Benchmark for CrO3 (Ama2)

Volume
- calculated, DFT-r2SCAN: 14.72 Å³/atom
- calculated, HSE06+D3: 14.24 Å³/atom
- calculated, PET-MAD-S 1.6+D3(BJ) (machine-learned potential): 13.88 Å³/atom
- calculated, DFT (LDA): 12.81 Å³/atom
- calculated, PBE+D3(BJ): 14.57 Å³/atom
- calculated, optB88-vdW: 14.33 Å³/atom
- calculated, r2SCAN+U: 14.73 Å³/atom
- calculated, PET-OMAD-S+D3(BJ) (machine-learned potential): 13.76 Å³/atom
- calculated, PBE+rVV10L: 15.11 Å³/atom
- calculated, PET-OMat-S+D3(BJ) (machine-learned potential): 14.63 Å³/atom
- calculated, LDA+U: 12.83 Å³/atom
- calculated, r2SCAN+U+rVV10: 13.73 Å³/atom
- calculated, SevenNet-0+D3(BJ) (machine-learned potential): 13.92 Å³/atom
- calculated, CHGNet 0.3.0+D3(BJ) (machine-learned potential): 13.59 Å³/atom
- expt.: 14.71 Å³/atom (diffraction)

Band gap
- calculated, r2SCANh: 2.91 eV
- calculated, r2SCAN+U: 2.40 eV
- calculated, PBE0: 4.13 eV
- calculated, DFT-PBE: 1.92 eV
- calculated, DFT (LDA): 1.80 eV
- calculated, DFT-PBEsol: 1.94 eV
- calculated, LDA+U: 1.80 eV
- calculated, GW (G0W0 from r2SCAN): 3.99 eV
- calculated, TASK: 2.68 eV
- calculated, DFT-r2SCAN: 2.39 eV
- calculated, GW (G0W0 from PBE): 3.80 eV
- calculated, PBE+D3(BJ): 1.94 eV
- calculated, DFT-HSE06: 3.41 eV
- calculated, GW (G0W0 from PBEsol): 4.00 eV
- expt.: 2.0 eV (optical gap, crystalline)

Cohesive energy
- calculated, r2SCAN+rVV10: 4.73 eV/atom
- calculated, DFT-r2SCAN: 4.64 eV/atom
- expt.: 1733.6 kJ/mol, or 4.4919 eV per atom (298.15 K, atomisation enthalpy at 298 K)
- expt.: 4.4911 eV per atom (rhombic, 0 K)

Density
- calculated, r2SCAN+U+rVV10: 3.02 g/cm³
- calculated, r2SCAN+rVV10: 3.02 g/cm³
- calculated, DFT-r2SCAN: 2.82 g/cm³
- calculated, r2SCAN+D3(BJ): 2.981 g/cm³
- calculated, r2SCAN+U: 2.82 g/cm³
- calculated, PBE+D3(BJ): 2.849 g/cm³
- calculated, HSE06+D3: 2.92 g/cm³
- expt.: 2.8 g/cm³

Formation energy
- calculated, HSE06+D3: -1.286 eV/atom
- calculated, r2SCAN+U: -1.494 eV/atom
- calculated, PBE+D3(BJ): -1.638 eV/atom
- calculated, DFT-r2SCAN: -1.64 eV/atom
- calculated, r2SCAN+U+rVV10: -1.452 eV/atom
- calculated, r2SCAN+rVV10: -1.658 eV/atom
- expt.: -589.5 kJ/mol, or -1.527 eV/atom (formation enthalpy, 298.15 K)